{"formula": "(11-20)-oriented rhombohedral TiHf2NbC4 surface", "sg": "R3m", "case": "8.0 Å thick film", "xc": "HSE", "calculated band gap Eg [eV]": 0.00}
{"formula": "orthorhombic HgZn3O4", "sg": "Pmn21", "case": "Bi-on-Hg substitution (BiHg), 1 out of 4", "xc": "r2SCAN+D4", "calculated largest gap near EF [eV]": 0.828, "calculated occupied-unoccupied gap [eV]": 0.000}
{"formula": "triclinic In7PAs6", "sg": "P1", "case": "Sb-on-As substitution (SbAs) (site 2 of 6), 1 out of 12", "xc": "HSE", "remark": "doubtful: it includes the strain energy of another functional's geometry", "substitution energy E_sub [eV]": 0.46}
{"formula": "tetragonal Sr3SiO5", "sg": "P4/ncc", "case": "Ir-on-Sr substitution (IrSr) (6-fold site), 1 out of 12", "xc": "BLYP", "total spin magnetic moment of the cell [μB]": 1, "max. atomic spin moment ms [μB]": 0.659}
{"formula": "(110)-oriented cubic BaCd surface", "sg": "Pm-3m", "case": "8.8 Å thick film", "xc": "PET-MAD-S 1.6 (machine-learned potential)", "surface energy per unit area [J/m2]": 0.44}
{"formula": "monoclinic BaSF", "sg": "C2/m", "measured": "volume = 22.68 Å³/atom (293 K, diffraction)", "xc": "SevenNet-0 (machine-learned potential)", "volume [Å³ per atom]": 23.4}
{"formula": "rhombohedral MgSe", "sg": "R3m", "case": "I-on-Se substitution (ISe) (site 3 of 3), 1 out of 12", "measured": "undoped MgSe (zinc blende, F-43m): band gap = 4.05 eV (300 K)", "xc": "HISS", "calculated largest gap near EF [eV]": 2.598, "calculated occupied-unoccupied gap [eV]": 0.637, "total spin magnetic moment of the cell [μB]": 1, "max. atomic spin moment ms [μB]": 0.052}
{"formula": "Ta6InSn", "sg": "Pm-3", "xc": "r²SCAN", "calculated band gap Eg [eV]": 0.00}
{"formula": "rhombohedral BaZrO3", "sg": "R-3c", "case": "Ta-on-Zr substitution (TaZr), 1 out of 6", "xc": "r²SCAN", "unit-cell edge length a [angstrom]": 5.921, "length of lattice vector c [angstrom]": 14.50, "mean dopant-site bond length (CN = 6) [angstrom]": 2.021, "change in average atomic volume [%]": -1.299}
{"formula": "hexagonal MgPtSn", "sg": "P-62m", "xc": "HSE", "electronic DOS in a window of about ±0.4 eV centered on the Fermi energy [states/eV per atom]": 0.293}
{"formula": "(100)-oriented tetragonal SrAuP surface", "sg": "I-4m2", "case": "6.4 Å thick film", "xc": "HSE", "calculated band gap Eg [eV]": 0.00}
{"formula": "(001)-oriented orthorhombic Ru4Ni surface", "sg": "Immm", "case": "19.6 Å thick film", "xc": "GGA-PBEsol", "electronic DOS in a window of about ±0.2 eV centered on the Fermi energy [states/eV per atom]": 1.054}
{"formula": "(100)-oriented tetragonal NpAsS surface", "sg": "P4/nmm", "case": "5.7 Å thick film", "xc": "GGA-PBEsol", "magnetic moment per atom [μB/atom]": 1.11}
{"formula": "MnIr2Co", "sg": "I-4m2", "case": "(100) surface, 5.5 Å film", "xc": "GGA-PBEsol", "remark": "doubtful", "magnetic moment per atom [μB/atom]": 0.84}
{"formula": "cubic La4Po3Te", "sg": "Pm-3m", "xc": "r²SCAN", "incompressibility [GPa]": 53}
{"formula": "Cd2ZnS2Se", "sg": "R3", "case": "P substituting for Se (next to 4 Cd), 1 in 4", "xc": "HSE", "substitution energy E_sub [eV]": 2.63}